Calculated properties

[PBEsol] (001) LaMnSi2 surface [#63], 10.0 Å thick layer: D(E) averaged from about 0.2 eV below to about 0.2 eV above EF = 0.599 states/eV per atom, spin polarization P close to the Fermi level = -15.42 %, largest local spin magnetic moment μ_spin = 2.593 μ_B
[PBE+D3(BJ)] LiBiO2 [#25], at a (100) biaxial strain of +4.5%, indices referred to the ordered structure's axes: cell length a = 3.729 Å, lattice parameter b = 4.117 Å, c lattice constant = 3.712 Å
[r2SCAN+rVV10] (11-20) WC-type WN surface, 7.2 Å thick layer: WF = 4.7 eV [experiment: WN (phase not stated): work function 5 eV (capacitor top electrode material)]
[HSE06@PBE] ordered W0.5Mo0.5Se2 [#6], two-dimensional crystal, 1L: theoretical minimum direct energy gap = 2.055 eV [experiment: bulk W0.5Mo0.5Se2 (alloy, P63/mmc): smallest direct gap 1.56 eV (optical absorption at room temperature)]
[PBE+D3(BJ)] MoSTe [#160], two-dimensional crystal, 2 layers thick: cleavage energy = 0.8 J/m²
[r²SCAN] Mn2AsPS6, sheet (remark: doubtful: the result may owe much to the strain of another method's geometry): largest local spin magnetic moment μ_spin = 3.626 μ_B
[PBE] Zn2SeTe [P3m1], (11-20) surface, 8.3 Å film: electron affinity = 3.5 eV
[HSEsol] (110) tetragonal zircon BiVO4 surface [#141], 7.7 Å thick layer: VBM depth below vacuum = 8.4 eV
[LDA] ilmenite-type ZnTiO3 [R-3], (0001) surface, 13.8 Å film: theoretical energy gap = 3.1 eV [experiment: bulk ZnTiO3 (R-3): band gap 3.06 eV]
[AM05] InGaZnO4 [R3m], Al substituting for Ga, 1 in 4 (remark: doubtful: it includes the strain energy of another functional's geometry): substitution energy = -2.6 eV
[LAK] L10 NiFe [P4/mmm]: D(E) averaged from about 0.4 eV below to about 0.4 eV above EF = 0.536 states/eV per atom, spin polarization P close to the Fermi level = -56.74 %, largest local spin magnetic moment μ_spin = 2.924 μ_B [experiment: Fe0.5Ni0.5 (alloy, Fm-3m): ordered moment 2.6 μB (for Fe, neutron diffraction and magnetometry)]
[PBE] Co2CSe [Pmn21]: cell length a = 2.770 Å, lattice parameter b = 6.456 Å, c lattice constant = 5.364 Å, mass density = 7.229 g/cm^3, mean nearest-neighbor separation = 1.998 Å, smallest interatomic separation = 1.843 Å
[r²SCAN] TaSi3C4 [#8], neutral Si monovacancy (V_Si) (site 1 of 3), supercell size: 24 atoms: D(E) averaged from about 0.4 eV below to about 0.4 eV above EF = 0.265 states/eV per atom
[SevenNet-l3i5 (machine-learned potential)] PtPd3Ni2Si3 [#38]: GH = 42.85 GPa, Young's modulus (Voigt–Reuss–Hill average) = 119.5 GPa
[PET-OMat-S+D3(BJ) (machine-learned potential)] KHgAs [#194], neutral K monovacancy (V_K), 24-atom supercell, referenced to the pure elements: defect formation enthalpy ΔHf = 2.3 eV
[PBE+D3] Al5PAs4 [R3m], (11-20) surface, 8.0 Å film (remark: doubtful: it includes the strain energy of another functional's geometry): surface energy = 0.9 J/m²
[EAM (force field)] (110) PdAu surface [#221], 11.4 Å thick layer: surface energy = 1.2 J/m²
[MACE-MPA-0 (machine-learned potential)] Pt3Ni5Ge2Si2 [P3m1]: GH = 28.90 GPa, Young's modulus (Voigt–Reuss–Hill average) = 81.15 GPa, C11 = 238.4 GPa, C12 = 185.5 GPa, C13 = 117.1 GPa, C33 = 122.6 GPa
[EAM (force field)] (010) TaWMo surface [#42], 9.1 Å thick layer: surface energy = 2.3 J/m²
[r²SCAN] Si2CGe [P3m1]: cell volume per atom = 15 Å3/atom
[PBE] (11-20) TaNb2P3 surface [#187], 6.7 Å thick layer: mean nearest-neighbor separation = 2.482 Å, z_max − z_min of the slab's atomic positions = 5.067 Å, smallest interatomic separation = 2.458 Å
[PBEsol] ScInSi2O7 [#5], neutral interstitial Si (Si_i), 33-atom supercell, referenced to the pure elements (remark: doubtful: it includes the strain energy of another functional's geometry): defect formation enthalpy ΔHf = 3.0 eV
[optB88-vdW] (010) LiLa2RuO6 surface [#14], 11.6 Å thick layer (remark: not the ground state): electron affinity = 4.8 eV
[r2SCAN+rVV10] (001) PdNiGeSi surface [#4], 16.7 Å thick layer: WF = 4.6 eV